Fe₂CoRh (Fm3̄m, no. 225) was studied in DFT-r2SCAN, where its largest atomic moment equals 3.28 μB, its magnetisation equals 2.15 T, its size of the spin polarisation at Fermi level equals 58 % and its lead of parallel spins over the best other order equals 189 meV per magnetic atom.
Within DFT-r2SCAN, Eu2H3Cl (P-3m1) (remark: the magnetic order is undecided) is found to have a largest atomic moment of 6.64 μB, a magnetisation of 1.73 T and a lead of parallel spins over the best other order of 0.0 meV per magnetic atom.
Within r2SCAN+rVV10, CsThTe₄ (Cmcm, no. 63) is found to have a largest atomic moment of 0.12 μB, a magnetisation of 0.01 T, a size of the spin polarisation at Fermi level of 31 % and a lead of parallel spins over the best other order of 5 meV per magnetic atom.
Within r2SCAN+rVV10, KMn₂SbSe (C2/m, no. 12) is found to have a largest atomic moment of 4.08 μB, a magnetisation of 0.00 T and a lead of parallel spins over the best other order of -374 meV per magnetic atom.
Within r2SCAN+rVV10, VOBr (P4/mmm, no. 123) is found to have a largest atomic moment of 1.44 μB, a magnetisation of 0.00 T, a size of the spin polarisation at Fermi level of 0.0 % and a lead of parallel spins over the best other order of -22 meV per magnetic atom.
CrSeBr (P42/mmc) was studied in r2SCAN+rVV10, where its largest atomic moment equals 2.91 μB, its magnetisation equals 0.00 T and its lead of parallel spins over the best other order equals -3 meV per magnetic atom.
NbPtSn (F4̄3m, no. 216) was studied in DFT-r2SCAN, where its largest atomic moment equals 0.72 μB, its magnetisation equals 0.19 T, its size of the spin polarisation at Fermi level equals 93 % and its lead of parallel spins over the best other order equals 49 meV per magnetic atom.
Within DFT-PBE, V2Ni2Al (I4/mmm) is found to have a largest atomic moment of 0.18 μB, a magnetisation of 0.08 T, a size of the spin polarisation at Fermi level of 38 % and a lead of parallel spins over the best other order of 0.0 meV per magnetic atom.
hollandite IrO₂ was studied in DFT-r2SCAN, where its largest atomic moment equals 0.27 μB, its magnetisation equals 0.00 T, its size of the spin polarisation at Fermi level equals 0.0 % and its lead of parallel spins over the best other order equals -6 meV per magnetic atom.
Within DFT-PBEsol, Li2Cu2CoO5 (C2/m) is found to have a largest atomic moment of 0.55 μB, a magnetisation of 0.00 T, a size of the spin polarisation at Fermi level of 0.0 % and a lead of parallel spins over the best other order of -5 meV per magnetic atom.
L10 FeNi (P4/mmm) was studied in DFT-r2SCAN, where its largest atomic moment equals 2.95 μB, its magnetisation equals 1.84 T, its size of the spin polarisation at Fermi level equals 55 % and its lead of parallel spins over the best other order equals 137 meV per magnetic atom. When FeNi (alloy, Fm-3m) is measured, the ordered moment is 2.6 μB (for Fe, neutron diffuse scattering). When FeNi (fcc, Fm-3m) is measured, the saturation magnetisation is 1.6 T.
CsRh₂Se₂ (I4/mmm, no. 139) was studied in r2SCAN+rVV10 (remark: the magnetic order is undecided), where its largest atomic moment equals 0.47 μB, its magnetisation equals 0.12 T, its size of the spin polarisation at Fermi level equals 32 % and its lead of parallel spins over the best other order equals 1 meV per magnetic atom.
CoTeSeCl₂ (Cm, no. 8) was studied in r2SCAN+rVV10, where its largest atomic moment equals 1.13 μB, its magnetisation equals 0.05 T and its lead of parallel spins over the best other order equals 67 meV per magnetic atom.
Within DFT-r2SCAN, RuIrSi2 (P21) (remark: the magnetic order is undecided) is found to have a largest atomic moment of 0.23 μB, a magnetisation of 0.00 T, a size of the spin polarisation at Fermi level of 0.0 % and a lead of parallel spins over the best other order of -1 meV per magnetic atom.
Within DFT-r2SCAN, β-NbRu is found to have a largest atomic moment of 0.43 μB, a magnetisation of 0.18 T, a size of the spin polarisation at Fermi level of 50 % and a lead of parallel spins over the best other order of 17 meV per magnetic atom.
Within r2SCAN+U, MnTiO₃-I is found to have a largest atomic moment of 4.15 μB, a magnetisation of 0.00 T and a lead of parallel spins over the best other order of -29 meV per magnetic atom. In the lab, it shows an ordered moment of 4.55 μB (I, for Mn, neutron diffraction).
PbCrSe₂ (Cmcm, no. 63) was studied in DFT-r2SCAN, where its largest atomic moment equals 3.32 μB, its magnetisation equals 0.00 T and its lead of parallel spins over the best other order equals -176 meV per magnetic atom.
Cs₂CrF₆ (I4/mmm, no. 139) was studied in r2SCAN+rVV10 (remark: the magnetic order is undecided), where its largest atomic moment equals 1.60 μB, its magnetisation equals 0.14 T and its lead of parallel spins over the best other order equals 0.0 meV per magnetic atom.
HfMnB₄ (P6/mmm, no. 191) was studied in DFT-r2SCAN, where its largest atomic moment equals 2.88 μB, its magnetisation equals 0.00 T, its size of the spin polarisation at Fermi level equals 0.0 % and its lead of parallel spins over the best other order equals -7 meV per magnetic atom.
Within DFT-r2SCAN, Na₂FeInO₄ (Pmm2, no. 25) is found to have a largest atomic moment of 3.63 μB, a magnetisation of 0.00 T and a lead of parallel spins over the best other order of -173 meV per magnetic atom.
Ca2NiFeO6 (R-3) was studied in r2SCAN+U, where its largest atomic moment equals 3.22 μB, its magnetisation equals 0.45 T, its size of the spin polarisation at Fermi level equals 100 % and its lead of parallel spins over the best other order equals 60 meV per magnetic atom.